[PET-OMat-S (machine-learned potential)] orthorhombic AlAuInCa (space group Cmc21) (remark: without LO-TO splitting): top optical phonon = 246 cm-1
[PBEsol] tetragonal AlMg2AgSe4 (space group I-42m) (remark: without LO-TO splitting): top optical phonon = 350 cm-1
[r2SCAN] rhombohedral ZnSe (space group R3m), +1% (0001) biaxial strain (remark: without LO-TO splitting): top optical phonon = 234 cm-1; vs experimental value: unstrained ZnSe (zinc blende, F-43m): highest zone-centre phonon 205 cm⁻¹ (powder, 300 K, Raman scattering)
[PBEsol] rhombohedral In7P5Sb2 (space group R3m) (remark: without LO-TO splitting): top optical phonon = 313 cm-1
[PBEsol] Na2CaSnBr6 (space group R3) (remark: without LO-TO splitting): top optical phonon = 187 cm-1
[HSE06] Pb2CaBiBr2Cl (space group P4/mmm) (remark: without LO-TO splitting): top optical phonon = 191 cm-1
[r2SCAN] tetragonal GaBP2 (space group P-4m2), uniaxial strain ε = +1% along [001] (remark: without LO-TO splitting): top optical phonon = 680 cm-1
[PBEsol] PtGaAgZn (space group P4mm) (remark: without LO-TO splitting): top optical phonon = 190 cm-1
[rVV10] hexagonal SnNbS2Se2 (space group P-6m2), at 2 gigapascals (remark: without LO-TO splitting): top optical phonon = 352 cm-1
[HSE06+D3(BJ)] orthorhombic InSbS3 (space group Cmc21), uniaxial strain ε = -2.4% along [010] (remark: without LO-TO splitting): top optical phonon = 333 cm-1
[r2SCAN] monoclinic CsO3 (space group P21) (remark: doubtful: differences from other cells or methods may come from unequal k-meshes, smearings or other settings; without LO-TO splitting): top optical phonon = 1080 cm-1
[r2SCAN] Cd3Zn2Se3STe (space group Cm) (remark: without LO-TO splitting): top optical phonon = 298 cm-1
[PBEsol] trigonal ordered Cd0.5Zn0.5Se0.5Te0.5 (space group P3m1), -1.5% (0001) biaxial strain (remark: without LO-TO splitting): top optical phonon = 222 cm-1
[r2SCAN+rVV10] trigonal Cu2PbSrO2Te2 (space group P3m1) (remark: without LO-TO splitting): top optical phonon = 505 cm-1
[PBEsol] trigonal GaInBP3 (space group P3m1), uniaxial strain ε = -2% along [0001] (remark: without LO-TO splitting): top optical phonon = 742 cm-1
[PBEsol] rhombohedral Zn3CdBe3Te7 (space group R3m) (remark: without LO-TO splitting): top optical phonon = 485 cm-1